First-principles data

wurtz-stannite Ag2CdSiS4, sheared by +3.6% between the [010] and [100] axes | r²SCAN (remark: without LO-TO splitting) | top optical phonon: 519 cm-1
W2Ru2GeSi7 (P4mm, No. 99) | MACE-MPA-0 (machine-learned potential) (remark: without LO-TO splitting) | top optical phonon: 374 cm-1
PdCo2Sn4 (R-3m, No. 166) | SevenNet-0 (machine-learned potential) (remark: without LO-TO splitting) | top optical phonon: 198 cm-1
Cu3Al (I4/mmm, No. 139) | GGA-PBEsol (remark: without LO-TO splitting) | top optical phonon: 295 cm-1
Sc2MnAuC (P4/mmm, No. 123), at 4 GPa | r²SCAN (remark: not the ground state; without LO-TO splitting) | top optical phonon: 672 cm-1
TiCr3 (Immm, No. 71) | r²SCAN (remark: without LO-TO splitting) | top optical phonon: 355 cm-1
Pb2Si3C4Ge (I-4m2, No. 119), in the unit cell of Sn2Si3C4Ge | MACE-MPA-0 (machine-learned potential) (remark: without LO-TO splitting) | top optical phonon: 697 cm-1
RbK2P (Fm-3m, No. 225) | GGA-PBEsol (remark: without LO-TO splitting) | top optical phonon: 136 cm-1
Sr2ZnSbBi (Pmmn, No. 59) | PET-OMAD-S+D3(BJ) (machine-learned potential) (remark: without LO-TO splitting) | top optical phonon: 213 cm-1
MoCu2Ni (P4/mmm, No. 123) | MACE-MPA-0 (machine-learned potential) (remark: doubtful: it relaxed to a cell whose proportions differ from the given one's by over 8%; without LO-TO splitting) | top optical phonon: 230 cm-1
SrAl4S7 (C2/c, No. 15), +2% axial strain along [010] at fixed cross-section | r²SCAN (remark: without LO-TO splitting) | top optical phonon: 520 cm-1
high-temperature tetragonal niobium oxyphosphate | HSE (remark: without LO-TO splitting) | top optical phonon: 1193 cm-1
PdPtH6 (R-3, No. 148) | SevenNet-l3i5 (machine-learned potential) (remark: without LO-TO splitting) | top optical phonon: 1523 cm-1
Zr2InZn6 (P6/mmm, No. 191) | PET-OMAD-S (machine-learned potential) (remark: without LO-TO splitting) | top optical phonon: 209 cm-1
C2N2 (Pbca), at 3 GPa | r²SCAN+D3(BJ) (remark: without LO-TO splitting) | top optical phonon: 2414 cm-1; vs experiment: C2N2 (Pbca) at ambient pressure: highest zone-centre phonon 2340 cm⁻¹ (20 K, Raman spectroscopy)
Rb2Li4PSb (Pmm2, No. 25), in the unit cell of Cs2Li4PSb | GGA-PBEsol (remark: without LO-TO splitting) | top optical phonon: 434 cm-1